LuCoC2 in Amm2 by PBEsol → longitudinal wave velocity vl 5.90 km s⁻¹, vT 3.36 km s⁻¹, Debye temperature θD 494 K [observed: Debye temperature = 444 K (orthorhombic CeNiC2-type, calorimetric, low temperature specific heat)]
witherite (BaCO3) in Pnma by MACE-MPA-0 (a learned potential that was trained on PBE), at its own relaxed structure and not DFT's → formation energy from the elements -2.21 eV atom⁻¹ [observed: formation enthalpy = -1216 kJ/mol (298 K)]
AlB2-type ScB2 in P6/mmm by LDA → K0 212 GPa [observed: bulk modulus = 196 GPa (powder, high-pressure X-ray diffraction)]
MoSi2-type CuHf2 by vdW-DF2 → V/N 19.9 A^3/atom [observed: volume = 18.64 Å³/atom (diffraction)]
NdB6 in Pm-3m by rVV10 → c33 456 GPa, c44 68.1 GPa, c66 68.1 GPa [observed: C44 = 59 GPa (single crystal, 200 K, ultrasonic)]
α-GeS by PBE+D3 (remark: D3 may have made this false) → optical permittivity ε_opt 12.3 [observed: electronic permittivity = 14.8 (along c)]
WNa3O4Cl in P4/nmm, using the r²SCAN-relaxed structure by r2SCANh → calculated Eg^dir 6.14 eV
calomel (HgCl) by HSE06+D3 → highest zone-centre mode frequency (LO/TO splitting included) 289 cm⁻¹
FePS3 in C2/m by optB86b-vdW → spin magnetic moment of Fe 0.00 μB [observed: ordered moment = 4.52 μB (monoclinic layered, single crystal, for Fe, 2 K, single-crystal neutron diffraction)]
Mo4Y2O15 in P21/c by vdW-DF2 → calculated band gap 3.14 eV [observed: optical gap = 3.5 eV (roughly, from a Tauc plot for an indirect gap, at an unstated temperature, by diffuse reflectance, on a powder)]
Ba4B11O20F in Cmc21 by PBEsol → formation energy from the elements -2.77 eV atom⁻¹
Fe2LuO4 in R-3m by B3LYP → formation energy from the elements -2.48 eV atom⁻¹